{"formula": "ordered In0.25Ga0.75P", "sg": "Amm2", "xc": "r2SCAN+D3(BJ)-ATM", "highest zone-centre vibration of the computed cell [cm⁻¹]": 396.0, "energy of mixing from GaP and InP in the P42/mnm structure [meV/atom]": 24.59}
{"formula": "Rh2PdAl", "sg": "I4/mmm", "xc": "DFT-r2SCAN", "density [g/cm³]": 10.07, "mean distance to the nearest neighbour [Å]": 2.675, "lattice constant a [Å]": 3.916, "lattice constant c [Å]": 7.292, "mean distance from the Al site to its 12 nearest neighbours [Å]": 2.707}
{"formula": "Bi2MgF8", "sg": "C2/m", "xc": "r2SCAN+D3(BJ)", "formation energy [eV/atom]": -2.9}
{"formula": "TiTaNb2Si2", "sg": "Immm", "xc": "HSE03", "density of states within about 0.4 eV of the Fermi level [states/eV per atom]": 0.437}
{"formula": "Na2TiF6", "sg": "P-62m", "xc": "DFT-r2SCAN", "density [g/cm³]": 3.705, "mean distance to the nearest neighbour [Å]": 2.074, "lattice constant a [Å]": 5.722, "lattice constant c [Å]": 3.284, "mean distance from the Ti site to its 9 nearest neighbours [Å]": 2.069, "experimental value": "Na2TiF6 (hexagonal, P-3m1): density = 2.78 g/cm³"}
{"formula": "Ti3C", "sg": "R-3c", "xc": "SevenNet-0 (machine-learned potential)", "lowest optical phonon at the zone centre (negative if imaginary) [cm⁻¹]": 111.0}
{"formula": "Bi2AuAgO4", "sg": "C2/m", "xc": "SevenNet-0 (machine-learned potential)", "bulk modulus [GPa]": 49}
{"formula": "Al3Cu2AgZr2Sc", "sg": "Amm2", "xc": "DFT-r2SCAN", "density [g/cm³]": 5.803, "mean distance to the nearest neighbour [Å]": 2.623, "lattice constant a [Å]": 4.080, "lattice constant b [Å]": 11.46, "lattice constant c [Å]": 6.652, "mean distance from the Ag site to its 9 nearest neighbours [Å]": 2.713}
{"formula": "ZnRh2NiC", "sg": "P4/mmm", "xc": "DFT-PBEsol", "remark": "without LO-TO splitting", "highest zone-center phonon frequency [cm-1]": 618}
{"formula": "ordered SrPdSb0.75As0.25", "sg": "Imm2", "xc": "PET-OMAD-S (machine-learned potential)", "shear modulus (Hill average) [GPa]": 20.48, "Young's modulus (Hill average) [GPa]": 55.06, "highest zone-centre vibration of the computed cell [cm⁻¹]": 220.3, "energy of mixing from SrPdSb and SrPdAs in the P63/mmc structure [meV/atom]": 7.379, "Poisson's ratio (Hill average)": 0.344, "longitudinal speed of sound in a polycrystal [km/s]": 3.629}
{"formula": "Al3Cu4Ir", "sg": "P3m1", "xc": "DFT-PBEsol", "volume [Å³/atom]": 13}
{"formula": "GaMg3La4", "sg": "R-3m", "case": "+3% uniaxial strain along [1-100]", "xc": "MACE-MPA-0 (machine-learned potential)", "remark": "without LO-TO splitting", "highest zone-center phonon frequency [cm-1]": 197}
{"formula": "Ga2Au2ScCa", "sg": "P-3m1", "xc": "DFT-HSE06", "volume [Å³/atom]": 20}
{"formula": "CuSO4", "sg": "I-4", "case": "on the lattice of AgSO4", "xc": "MACE-MPA-0 (machine-learned potential)", "remark": "doubtful: it relaxed to a cell whose proportions differ from the given one's by over 8%; without LO-TO splitting", "highest zone-center phonon frequency [cm-1]": 942, "experimental value": "unstrained CuSO4 (Pnma): highest zone-centre phonon = 1195 cm⁻¹ (powder, Raman)"}
{"formula": "CdLiRbO2", "sg": "C2/m", "case": "+2% biaxial strain in the (001) plane", "xc": "DFT-r2SCAN", "volume [Å³/atom]": 17}
{"formula": "Cu3La4Ge", "sg": "Pmm2", "case": "+2.4% biaxial strain in the (001) plane, other dimensions held", "xc": "DFT-PBEsol", "density of states within about 0.2 eV of the Fermi level [states/eV per atom]": 1.185, "energy relative to the unstrained cell [meV/atom]": 9.590, "mean in-plane stress, positive in tension [GPa]": 2.468}